First-principles data

DFT (PBE) gives a (11-20)-oriented surface of Al2PAs (P3m1) (4.0 Å thick) a computed band gap of 2.10 eV. optB88-vdW predicts that In3Al3Y2N8 (Cmm2) has a computed band gap of 1.10 eV. In experiments on bulk NaBr (NaCl structure, Fm-3m), the band gap is 7.5 eV. DFT (PBEsol) gives a (001)-oriented surface of rock-salt sodium bromide (5.9 Å thick) a computed band gap of 4.35 eV. HSE06@PBE predicts that tetragonal silicon(IV) sulfide (I-42d) has a computed band gap of 3.97 eV. In experiments on MoWS4 (alloy, P63/mmc), the band gap is 2.2 eV (1 layer, 300 K, scanning tunnelling spectroscopy). hybrid DFT (HSE06) gives a two-dimensional crystal of MoWS4 (C2/m) (2 layers thick) a computed band gap of 1.87 eV. PBE0@PBE gives a (10-10) film of CdTe (about 12 Å thick, with S for the outermost Te) a computed band gap of 2.31 eV. DFT (r2SCAN) gives VWSi4 (P-1) a computed band gap of 0.00 eV. Measurements on bulk Ag2O (Pn-3m) find a band gap of 1.4 eV (direct, approximate). hybrid DFT (HSE06) predicts that the (111) surface of cubic Ag2O (Pn-3m) (5.4 Å film) has a computed band gap of 1.59 eV. In experiments on In0.5Ga0.5N (alloy, wurtzite, P63mc), the band gap is 1.75 eV (film, 295 K, optical absorption). DFT (r2SCAN) predicts that the (010) surface of InGaN2 (Cm) (8.5 Å film) has a computed band gap of 0.98 eV. Experimentally, AlN (P63mc) has a band gap of 6.2 eV (wurtzite, 298 K). optB86b-vdW predicts that wurtzite AlN (P63mc) has a computed band gap of 4.31 eV. HSE06@PBE predicts that IrSbTe (Pca21) has a computed band gap of 1.10 eV. HSE06@PBE predicts that ZnCdMgO3 (C2/m) has a computed band gap of 2.45 eV. When bulk ZnS (4H, P63mc) is measured, the band gap is 3.85 eV. HSEsol predicts that a (10-10)-oriented surface of 4H-zinc monosulfide (6.7 Å thick) has a computed band gap of 3.21 eV. HSE06@PBE gives gold sesquioxide (Fdd2) a computed band gap of 2.39 eV. HSE06@PBE gives a (110)-oriented surface of SnSiGe2 (I-42d) (film thickness: 10.3 Å, termination: H) a computed band gap of 1.51 eV. hybrid DFT (HSE06) predicts that a (10-11)-oriented surface of Mg2CaSb2 (P-3m1) (7.1 Å thick) has a computed band gap of 1.75 eV. HSE06@PBE gives the (100) surface of In2SeS (Pmn21) (6.1 Å film) a computed band gap of 1.38 eV. As measured, bulk GaSb (cubic, F-43m) has a band gap of 0.7 eV (300 K). DFT (r2SCAN) gives a (110)-oriented surface of cubic gallium(III) antimonide (8.8 Å thick) a computed band gap of 0.75 eV. HSE06@PBE predicts that the (001) surface of Na4ZnCdS4 (I222) (16.3 Å film) has a computed band gap of 3.12 eV. DFT (PBEsol) gives a (001)-oriented surface of Fe3Mn2 (C2/m) (8.8 Å thick) a computed band gap of 0.00 eV. Experimentally, Si (Fd-3m) has a band gap of 1.1 eV (bulk). HSE06@PBE gives diamond cubic elemental silicon (Fd-3m) a computed band gap of 1.15 eV. DFT (PBEsol) predicts that GaIn2Au3Sb2 (Pmm2) has a computed band gap of 0.00 eV. MS2 predicts that ZnCdTe2 (I-42d) has a computed band gap of 1.25 eV. Measurements on AlGaO3 (alloy, R-3c) find a band gap of 6.45 eV (film, XPS energy-loss onset). GW (G0W0@PBE) predicts that AlGaO3 (R3c) has a computed band gap of 6.16 eV.